When BeCN2 [I-4m2] is calculated with r2SCAN+D3(BJ) (remark: doubtful: it includes the strain energy of another functional's geometry), the ΔE_f is -0.6 eV/atom. In the lab, unstrained InP (F-43m) shows a volume of 25.27 Å³/atom (diffraction). We ran vdW-DF-C09 on rocksalt InP [Fm-3m] ((110)-plane biaxial strain: +0.5%) and found that its mean atomic volume is 21 Å³ per atom.